Calculated properties

Task: estimate the PBE result for Ca2PbCl6 (P-3m1, #164).
Answer: reciprocal of the direction-averaged inverse hole effective mass 1.329 m_e, arithmetic mean of the Voigt and Reuss shear moduli 11.23 GPa, Hill Young's modulus EH 30.65 GPa, C11 51.49 GPa and C12 27.25 GPa

Task: estimate the PBE result for tetragonal ZrO2 (remark: doubtful: it includes the strain energy of another functional's geometry).
Answer: ΔE vs. fluorite phase -31.99 meV atom⁻¹

Task: estimate the r²SCAN result for GaAlS3 (C2/m, #12).
Answer: theoretical Eg^dir 1.969 eV

Task: estimate the PBEsol result for MnTe (P63/mmc, #194) (-1.5% biaxial strain in the (0001) plane, other dimensions held).
Answer: ⟨vF⟩ 3.038 10⁵ m/s, largest single-site spin moment (m_max) 3.461 Bohr magnetons, strain energy per atom 3.629 meV atom⁻¹ and mean in-plane stress (negative in compression) -1.344 GPa
Experimentally, MnTe (P63/mmc) has an ordered moment of 4.62 μB (for Mn, at 2 K, by neutron diffraction, on a single crystal).

Q: What does PET-OMat-S (machine-learned potential) give for NaLiB2O4 (I-4, #82) (-3.6% uniaxial strain along [110])?
A: The strain energy per atom is 6.144 meV atom⁻¹ and the axial stress under uniaxial loading (tensile positive) is -6.519 GPa.

Q: What does revTPSS give for YScGa2O6 (P-3m1, #164) (+3% biaxial strain in the (10-10) plane)?
A: The theoretical Eg^dir is 2.753 eV.

Task: estimate the SevenNet-0 (machine-learned potential) result for TiAl (P-6m2, #187) (at 12 GPa) (remark: without LO-TO splitting).
Answer: ω_max(Γ) 292 cm-1

Task: estimate the SevenNet-l3i5 (machine-learned potential) result for NaSnS2 (P4/mmm, #123).
Answer: V/N 21.6 Å³/atom

Q: What does LDA give for Ba3ZrPb2O9 (P4/mmm, #123)?
A: The theoretical Eg is 0.00 eV.

Q: What does SevenNet-0 (machine-learned potential) give for Li2TaNbS6 (R3)?
A: The softest optical mode frequency at q = 0 (negative if unstable) is 64.98 cm-1.

Q: What does PBEsol give for Ni20B6Sn3 (Fm-3m) (remark: doubtful)?
A: The magnetic moment is 0.03 μB per atom.

Q: What does PBE give for NiAs-type PtPb (+1% biaxial strain in the (10-10) plane)?
A: The DOS near EF (about ±0.2 eV) is 0.529 states/eV per atom, the ⟨vF⟩ is 7.346 10⁵ m/s, the strain energy per atom is 1.821 meV atom⁻¹ and the mean in-plane stress (negative in compression) is 1.265 GPa.